Simulation summary

With DFT-r2SCAN, we obtain for hexagonal platinum titanium nitride (PtTi3N2) [P63/mmc, No. 194] a Re εr at 633 nm wavelength of -6.1 and an absorptive part ε2 of the complex permittivity for 633 nm light of 18.
Calculations on orthorhombic strontium copper germanide (SrCuGe) [Imm2, No. 44] with DFT-r2SCAN yield an average Bader charge of Sr of 1.33 e, an average Bader charge of Cu of -0.39 e and an average Bader charge of Ge of -0.94 e.
With r2SCAN+rVV10, we obtain for C16H4AgCl4N8 [I41/a] an average QTAIM atomic volume of Ag of 19.0 Å³, an average QTAIM atomic volume of C of 8.0 Å³, an average QTAIM atomic volume of N of 17.3 Å³, an average QTAIM atomic volume of H of 5.1 Å³ and an average QTAIM atomic volume of Cl of 29.9 Å³.
Calculations on La2NiMnO6 [C2/m] with DFT-HSE06 yield a calculated band gap of 2.62 eV. Experimentally, La2NiMnO6 (P21/c) has a band gap of 1.4 eV.
With r2SCAN+rVV10, we obtain for monoclinic Mg3TeSe2 [Cc, No. 9] a number of electrons in occupied 5s states per Te atom of 1.9, a VBM-referenced center of mass of the occupied Te 5s partial DOS of -9.68 eV, a number of electrons in occupied 5p states per Te atom of 5.4, a VBM-referenced center of mass of the occupied Te 5p partial DOS of -1.11 eV, a number of electrons in occupied 4p states per Se atom of 5.4 and a VBM-referenced center of mass of the occupied Se 4p partial DOS of -1.83 eV.
Calculations on Ba2NiPd [R3m] with r2SCAN+rVV10 yield an average Bader charge of Ba of 0.80 e, an average Bader charge of Ni of -0.54 e and an average Bader charge of Pd of -1.05 e.
Calculations on monoclinic C7H5CuN4S [P21/c, No. 14] with r2SCAN+rVV10 shifted to the HSE06 gap yield a refractive index at 589 nm nearly normal to the ab plane of 1.84, a refractive index along the b axis at 589 nm of 2.19 and a real part of the refractive index at 589 nm with the electric field 6° off the a axis of 2.23.
With DFT-HSE06, we obtain for tetragonal Tl2TeI2Cl4 [I4/m, No. 87] a calculated band gap of 2.37 eV.
Calculations on Sc5RhIn4 [P4/mmm] with DFT-r2SCAN yield an optical absorption per unit volume of a small spherical particle in water between 400 and 700 nm of 15 μm²/μm³ and an optical absorption per unit volume of a small spherical particle in water between 700 and 1350 nm of 6.9 μm²/μm³.
Calculations on triclinic CuWO4 with DFT-r2SCAN yield an average QTAIM atomic volume of Cu of 9.2 Å³, an average QTAIM atomic volume of W of 9.0 Å³ and an average QTAIM atomic volume of O of 12.1 Å³.
Calculations on Ba2TaO4 [I4/mmm] with DFT-r2SCAN (remark: metallic, and in good metals electrons carry most of the heat) yield an electronic heat conductivity λe at room temperature by the Wiedemann–Franz–Lorenz law of 21 W m⁻¹ K⁻¹, a Pugh ratio (K/G) of 2.19, a speed of longitudinal sound waves of 5.10 km/s, a transverse acoustic velocity of 2.72 km/s, a Debye-averaged speed of sound of 3.04 km/s, a θ_Debye of 359 K and a minimum phonon thermal conductivity of 0.92 W m⁻¹ K⁻¹.
With DFT-r2SCAN, we obtain for orthorhombic FeNi3Pt2 intermetallic [Fmmm, No. 69] a PDOS(EF) of iron 3d orbitals per eV per atom of Fe of 0.52, a PDOS(EF) of nickel 3d orbitals per eV per atom of Ni of 1.13 and a PDOS(EF) of platinum 5d orbitals per eV per atom of Pt of 0.61.
Calculations on monoclinic CaCuP4O12 [C2/c, No. 15] with DFT-r2SCAN yield a calculated direct gap Eg^dir of 1.16 eV.
With DFT-r2SCAN, we obtain for Ag5BiS4 [Immm] a Vzz at the Bi nucleus of 2.86 ×10²¹ V/m², an EFG asymmetry (Bi) of 0.49, an unsigned quadrupole coupling constant (QCC) of Bi of 29.2 MHz and a position of the highest-frequency peak in the bismuth NQR spectrum of 4.77 MHz.
Calculations on monoclinic NaFe3(SO4)2(OH)6 [C2, No. 5] with r2SCAN+U yield an energy separation to the next valence band of the same spin of 0.24 eV.
With r2SCAN+rVV10, we obtain for CsSmGeSe4 [P212121] a Vzz at the Cs nucleus of 6.12 ×10²¹ V/m², an EFG asymmetry (Cs) of 0.27, an unsigned quadrupole coupling constant (QCC) of Cs of 0.507 MHz, a position of the highest-frequency peak in the cesium NQR spectrum of 0.108 MHz, a Vzz at the Ge nucleus of -2.21 ×10²¹ V/m² and an EFG asymmetry (Ge) of 0.83.